Calculations on tetragonal Pt₅InP (P4/mmm) with PBE yield a DOS within ~0.2 eV of E_F of 0.201 states/eV per atom.
Calculations on cubic RbCu₃HfSe₄ (P4̄3m) with PBEsol yield a calculated E_g of 0.92 eV.
With PBE, we obtain for rhombohedral ordered CoGe₀.₂₅Si₀.₇₅ (R3) (+1% biaxial strain in the (0001) plane) an elastic strain energy of 2.432 meV/atom and an avg. in-plane stress (+ = tension) of 3.639 GPa.
With PBEsol, we obtain for orthorhombic KEuPd₅Zn₅ (Cmm2) (on the lattice of KEuPd5Cu5) a net magnetic moment μ of 0.58 Bohr magnetons per atom.
Calculations on cubic ordered Cd₀.₅Zn₀.₅Ga₂O₄ (F4̄3m) (+2% uniaxial strain along [001]) with GFN1-xTB (tight binding) yield a V/N of 11.9 Å3/atom.
Calculations on HfZrO4 (P-4m2) with GW (G0W0 from PBE) yield a calculated E_g of 5.89 eV.
Calculations on hexagonal ScPbPBr₂ (P6̄m2) (at 4.5 GPa) with r²SCAN+rVV10 yield a length of lattice vector a of 4.126 Å, a unit-cell parameter c of 10.42 Å, a ρ of 4.788 g/cm3, an average nearest-neighbour interatomic distance of 2.766 Å, a distance from phosphorus to the closest atom in its first coordination shell of 2.382 Å and a distance from phosphorus to the furthest atom in its first coordination sphere of 2.382 Å.
With r²SCAN, we obtain for zinc-blende gallium bismide (-0.8% uniaxial strain along [001]) (remark: doubtful: the k-mesh, or the interpolation on it, may be too coarse) a DOS within ~0.2 eV of E_F of 0.064 states/eV per atom.
With LAK, we obtain for monoclinic HfRu₂NbO₈ (P2/m) a DOS within ~0.4 eV of E_F of 0.340 states/eV per atom.
Calculations on tetragonal TiWNiCu (P4mm) with PBEsol yield a ΔH_f of 0.01 eV per atom.
With HSE06, we obtain for BaSrZr2O6 (R3m) a calculated E_g of 4.89 eV.
With PBE, we obtain for trigonal CuGaOTe (P3m1) a ΔH_f of -0.44 eV per atom.
With SevenNet-l3i5 (machine-learned potential), we obtain for monoclinic CdCrSi (C2) a ΔH_f of 0.18 eV per atom.
With PBE+U, we obtain for tetragonal Mg₁₇Eu₂Ru₄ (I4̄2m) a maximum local spin moment of 6.750 Bohr magnetons.
With PBEsol, we obtain for hexagonal diamond elemental tin a V/N of 34.8 Å3/atom. In the lab, Sn (I41/amd) shows a volume of 27.06 Å³/atom (298 K, diffraction).
Calculations on monoclinic Ta₂NbVO₁₀ (Pm) (+2% biaxial strain in the (100) plane) with r²SCAN yield a directionally averaged hole effective mass (harmonic mean) of 2.628 mₑ and an avg. in-plane stress (+ = tension) of 8.311 GPa.
Calculations on hexagonal BaHfNi₄Al₆ (P6/mmm) (-1% uniaxial strain along [1-100]) with MACE-MPA-0 (machine-learned potential) yield a V/N of 16.2 Å3/atom.
With r²SCAN, we obtain for orthorhombic CaNi₂SnO₆ (Amm2) a net magnetic moment μ of 0.18 Bohr magnetons per atom.
Calculations on a sheet of Sb8Se6Te5S (+3% biaxial strain in its plane) with LDA yield a conduction-band effective mass of 0.20 mₑ.
Calculations on hexagonal Sn₆SiO₈ (P6₃mc) (+1% uniaxial strain along [0001]) with PBE yield a calculated E_g of 1.85 eV.
With PBEsol, we obtain for tetragonal BiScAl₂O₆ (I4̄2m) (at 8 GPa) a length of lattice vector a of 5.122 Å, a unit-cell parameter c of 7.402 Å, a ρ of 6.908 g/cm3, an average nearest-neighbour interatomic distance of 1.948 Å, a distance from aluminum to the closest atom in its first coordination shell of 1.851 Å and a distance from aluminum to the furthest atom in its first coordination sphere of 1.882 Å.
With LDA+SOC, we obtain for orthorhombic Sn₂CGe (Pmm2) (at 4.5 GPa) a DOS within ~0.2 eV of E_F of 0.277 states/eV per atom and a ⟨v_F⟩ of 7.963 10⁵ m/s.
With r²SCAN+D3(BJ)-ATM, we obtain for Cd4Se3Te (P3m1) a ΔH_f of -0.68 eV per atom.
With PBEsol, we obtain for zinc-blende indium(III) antimonide (F4̄3m) (+3% biaxial strain in the (001) plane, other dimensions held) (remark: without LO-TO splitting) a highest optical phonon frequency at Γ of 162 1/cm. As measured, unstrained InSb (F-43m) has a highest zone-centre phonon of 179.5 cm⁻¹ (300 K, THz-TDS and far-FTIR reflectivity).
With PBE, we obtain for orthorhombic ordered Sc₀.₇₅In₀.₂₅N (Cmmm) (-1.2% biaxial strain in the (001) plane) a conduction-band effective mass of 0.30 mₑ.
With r²SCAN+rVV10, we obtain for a 2D sheet of tungsten(IV) selenide (on the lattice of TiSe2) a vacuum work function of 4.61 eV.
Calculations on monoclinic Au₃Pd₅Sn₈ (Pm) with MACE-MPA-0 (machine-learned potential) yield a lowest zone-center optical phonon frequency (negative if imaginary) of 36.75 1/cm.
With PBEsol, we obtain for rhombohedral indium gallium zinc oxide (R3m) (remark: doubtful) a directionally averaged hole effective mass (harmonic mean) of 1.020 mₑ.
Calculations on tetragonal Fe₂Ni (I4/mmm) with r²SCAN yield a net magnetic moment μ of 2.03 Bohr magnetons per atom.
With r²SCAN+rVV10, we obtain for WO3 (P4/nmm) a modulus of rigidity (Hill average) of 100.8 GPa, a Hill-averaged Young's modulus of 254.9 GPa, a C11 of 358.6 GPa, a C12 of 203.5 GPa, a C13 of 95.03 GPa and a C33 of 216.9 GPa.
Calculations on monoclinic ordered Si₀.₅Ge₀.₂Sn₀.₃ (Cm) (+2% biaxial strain in the (001) plane) with PBEsol yield a length of lattice vector a of 21.84 Å, a b of 4.160 Å, a unit-cell parameter c of 5.669 Å, a ρ of 4.297 g/cm3, an average nearest-neighbour interatomic distance of 2.468 Å and a distance from tin to the closest atom in its first coordination shell of 2.575 Å.
Calculations on tetragonal Mo₄N₃ (I4/mmm) with SevenNet-0 (machine-learned potential) yield a V/N of 11.3 Å3/atom.